DFT results

* C14H9I in #62, at 1.5 GPa: PET-OMAD-S+D3(BJ) (machine-learned potential) V/N 9.6 A^3/atom [observed: C14H9I (Pnma) at ambient pressure: volume 11.48 Å³/atom (293 K, diffraction)]
* Ta3Mn8Mg in #156: MACE-MPA-0 (machine-learned potential) V/N 13.1 A^3/atom
* Ag3AlGa2S6 in #159, +2.4% uniaxial strain along [11-20]: r²SCAN V/N 18.8 A^3/atom
* Ta2Sn2S7Se in P3m1, at 1 GPa: r2SCAN+D3(BJ)-ATM+SOC V/N 21.1 A^3/atom
* Ag4InSn2Sb in #139: MACE-MPA-0 (machine-learned potential) V/N 24.6 A^3/atom
* InScBrI3 in #1: rVV10 (remark: doubtful: it relaxed to a cell whose proportions differ from the given one's by over 8%) V/N 39.2 A^3/atom
* As3SeS2Cl3 in P1, P1 order with 40% unlike pairs: rVV10 V/N 23.8 A^3/atom
* Zr2MnIr2RuAl2 in P-4m2: HSE03 (remark: doubtful) V/N 15.9 A^3/atom
* CoPd2IrGe8 in #5, at 3 GPa: PBEsol V/N 15.7 A^3/atom
* beta-brass (CuZn) in Pm-3m: PBEsol V/N 12.4 A^3/atom [observed: volume 12.77 Å³/atom (diffraction)]
* MoSeTe in #6, -0.5% biaxial strain in the (001) plane: r2SCAN+D3(BJ) V/N 23.2 A^3/atom
* Mo2V2S3Te5 in #156: r2SCAN+rVV10 V/N 22.5 A^3/atom
* Ta2Ru4CoNi in #123: r²SCAN V/N 13.7 A^3/atom
* Co2MnGa in P4/mmm, P4/mmm order with 33% unlike pairs: PBEsol V/N 11.3 A^3/atom
* Hf2NbGa in Cmcm: HSE06 V/N 19.1 A^3/atom
* In3Ag2Co2Sb3 in #156, at 4 GPa: HSE06 V/N 20.2 A^3/atom
* CuZnGa2 in Cmcm, -2% biaxial strain in the (010) plane: HSE06 V/N 15.5 A^3/atom
* Hf6PtSn in #147, +1.5% biaxial strain in the (0001) plane: PET-OMat-S (machine-learned potential) V/N 21.1 A^3/atom
* Co3CuAl4 in #10, +3.6% uniaxial strain along [001]: PBEsol V/N 12.2 A^3/atom
* NbMoSi2C4 in #156, P3m1 order with 30% unlike pairs: r²SCAN V/N 11.9 A^3/atom
* aluminum: LDA V/N 15.7 A^3/atom [observed: volume 16.60 Å³/atom (diffraction)]
* C3H5NSe2 in #2: r2SCAN+D3(BJ) V/N 12.8 A^3/atom
* PbGe3Se2Te2 in #42: r²SCAN V/N 28.6 A^3/atom
* ZrCo5 in #216: PBEsol V/N 12.1 A^3/atom
* Ta7W in #166: r²SCAN V/N 17.8 A^3/atom
* Hf6SnBi2 in #189, +1.5% uniaxial strain along [0001]: r²SCAN V/N 22.9 A^3/atom
* Ti3Te4 in #166: rVV10 V/N 26.5 A^3/atom
* Cs2ZnSi in #63: BEEF-vdW V/N 40.5 A^3/atom
* VCuAl in P4/nmm, -1% biaxial strain in the (100) plane: PET-OMAD-S (machine-learned potential) V/N 13.0 A^3/atom
* SrMg2Ag4 in #139: PET-OMat-S (machine-learned potential) V/N 21.9 A^3/atom
* skutterudite LaOs4As12, at 6 GPa: PET-OMAD-S (machine-learned potential) V/N 17.6 A^3/atom
* ErMoO4 in #141: PBEsol V/N 14.3 A^3/atom